First-principles data

tantalum niobium carbide Ta₂NbC₃ in C2/m, No. 12, +0.8% axial strain in the [001] direction by PET-OMat-S (machine-learned potential) → strain-induced change in total energy 0.907 meV per atom, uniaxial stress σ (positive in tension) 3.181 GPa
CdZnGeO₄ in Imma, No. 74 by HSE06@PBE → computed band-gap energy 2.24 eV
CuAu-ordered Ga₀.₅Al₀.₅As in P-4m2, No. 115, +2% axial strain in the [001] direction by PW91 → computed band-gap energy 1.05 eV
rhenium iron arsenide ReFeAs in P-62m, No. 189, 2.5 GPa by DFT (PBE) → net magnetic moment μ 0.09 μ_B/atom
yttrium gallium nitride YGaN₂ in I4₁/amd, No. 141 by DFT (PBEsol) (remark: without LO-TO splitting) → highest Γ-point phonon frequency 632 cm-1
barium titanium tin oxide Ba₂TiSnO₆ in P4/mmm, No. 123, 6 GPa by DFT (PBE) (remark: doubtful) → harmonic average of the effective mass of holes over crystal directions 1.194 mₑ
CrTiCN in R3m, No. 160, (0001) plane strained biaxially by -3% by DFT (PBEsol) → average DOS within approximately ±0.2 eV of the Fermi level 0.702 states/eV per atom, average Fermi velocity 2.203 10⁵ m/s, near-EF spin polarization 40.75 %, strain-induced change in total energy 22.75 meV per atom, direction-averaged in-plane stress σip (positive for tension) -15.38 GPa
lanthanum indium sulfide LaInS₃ in P3m1, No. 156 by HSE06@PBE → computed direct gap Eg,dir 2.247 eV
ordered ZnS₀.₅Te₀.₅ in R3m, No. 160, uniaxial [0001] strain of +2.25%, laterally clamped by r2SCAN meta-GGA → lowest optical-branch frequency at the BZ center (negative for an imaginary mode) 57.19 cm-1
intermetallic Ir₄CoCu₄Al₇ in Cmm2, No. 35 by DFT (PBE) → average DOS within approximately ±0.4 eV of the Fermi level 0.405 states/eV per atom, near-EF spin polarization -39.04 %, largest atomic spin magnetic moment 1.687 μ_B
TaNbCN in Pm, No. 6 by WC → average DOS within approximately ±0.2 eV of the Fermi level 0.581 states/eV per atom
V2O3 in Ia-3 by HSEsol → largest atomic spin magnetic moment 1.600 μ_B; vs measured: ordered moment 0.71 μB (cubic bixbyite, for V, 4 K, neutron powder diffraction)
β-brass (CuZn) by MACE-MPA-0 (machine-learned potential) → mean atomic volume 13.0 Å³ per atom; vs measured: volume 12.77 Å³/atom (diffraction)
ordered HfTa₀.₅Nb₀.₅C₂ in C2/m, No. 12, (001) plane strained biaxially by +3% by r2SCAN meta-GGA → average DOS within approximately ±0.2 eV of the Fermi level 0.299 states/eV per atom, strain-induced change in total energy 39.78 meV per atom, direction-averaged in-plane stress σip (positive for tension) 17.14 GPa
ordered Hf₀.₅Zr₀.₅Mo₂ in F-43m, No. 216, -3% axial strain in the [001] direction by DFT (PBE) → D_calc 10.00 g/cc, ⟨dNN⟩ 2.798 angstrom, shortest Hf–X distance (X in the first shell) 3.075 angstrom, distance from hafnium to the furthest atom in its first coordination sphere 3.279 angstrom, mean transverse strain ε_trans 1.151 %
BN in Fmm2, No. 42 by GW (G0W0 from PBE) → computed band-gap energy 5.00 eV; vs measured: BN (hexagonal, P63/mmc): band gap 6.4 eV (approximate)
zinc blende SiC by GFN1-xTB (tight binding) → harmonic average of the effective mass of holes over crystal directions 0.725 mₑ, Hill-averaged shear modulus GH 137.3 GPa, Hill-averaged Young's modulus 336.7 GPa, elastic stiffness coefficient c11 330.1 GPa, elastic stiffness coefficient c12 141.9 GPa; vs measured: hole mass 0.45 m_e (3C), shear modulus 191 GPa (β), Young's modulus 448 GPa (3C), C11 390 GPa (cubic), C12 142 GPa (β, single crystal, 298 K)
ZnSe in P4/nmm, -1.5% biaxial strain in the (001) plane by PBE+D3(BJ) → strain component in the direction normal to (001) 2.297 %
MnCrO4, sheet by DFT (PBEsol) → ΔHf -1.75 eV per atom
SiC₂ in P-3m1, No. 164, (0001) plane strained biaxially by +1% by PET-OMAD-S (machine-learned potential) → mean atomic volume 9.2 Å³ per atom
MnSe in I-4m2, -2% biaxial strain in the (110) plane by DFT-LDA → net magnetic moment μ 0.00 μ_B/atom
ordered Hf₀.₅Zr₀.₅O₂ in Pc, No. 7, uniaxial [010] strain of +2.4%, laterally clamped by SCAN → computed band-gap energy 4.55 eV
vacancy-ordered double perovskite Cs₂SnCl₆, (001) plane strained biaxially by +1% by DFT (PBE) (remark: without LO-TO splitting) → highest Γ-point phonon frequency 282 cm-1; vs measured: unstrained Cs2SnCl6 (vacancy-ordered double perovskite, Fm-3m): highest zone-centre phonon 308 cm⁻¹ (powder, Raman spectroscopy)
Cu₃VSe₂S₂ in Cmm2, No. 35, (010) plane strained biaxially by -1.2% by r2SCAN meta-GGA → CBM effective mass 1.57 mₑ
scandium gallium aluminum oxide ScGa₂AlO₆ in R3, No. 146 by DFT (PBEsol) → bulk modulus B0 208 GPa
nickel mercury fluoride NiHgF₃ in Pm-3m, No. 221, (111)-layered antiferromagnetic order by DFT (PBEsol) (remark: doubtful) → average DOS within approximately ±0.4 eV of the Fermi level 0.409 states/eV per atom
calcium silver gallium antimonide CaAgGaSb₂ in P3m1, No. 156, (10-10) plane strained biaxially by +1%, remaining dimensions unchanged by DFT (PBEsol) → average DOS within approximately ±0.2 eV of the Fermi level 0.289 states/eV per atom, strain-induced change in total energy 1.182 meV per atom, direction-averaged in-plane stress σip (positive for tension) 0.815 GPa
indium gallium aluminum nitride InGaAlN₃ in Imm2, No. 44, (001) plane strained biaxially by +3.6% by DFT (PBEsol) → CBM effective mass 0.14 mₑ
ordered InSe₀.₅S₀.₅, two-dimensional (2D) nanosheet by DFT (PBE) → ⟨dNN⟩ 2.611 angstrom, thickness excluding van der Waals radii 5.274 angstrom, unit-cell parameter a 3.988 angstrom, ⟨dNN⟩ (In site, 4-fold coordination) 2.663 angstrom
MnBiSbTe₄, two-dimensional (2D) nanosheet, biaxially strained in plane by +1.2% by DFT (PBE) → CBM depth below vacuum 4.21 eV
TaNb₅As₃P₃ in Cm, No. 8 by r2SCAN meta-GGA → ΔHf -0.93 eV per atom
Zr₂CO in P4/mmm, No. 123 by DFT-LDA → average DOS within approximately ±0.2 eV of the Fermi level 0.360 states/eV per atom, average Fermi velocity 7.482 10⁵ m/s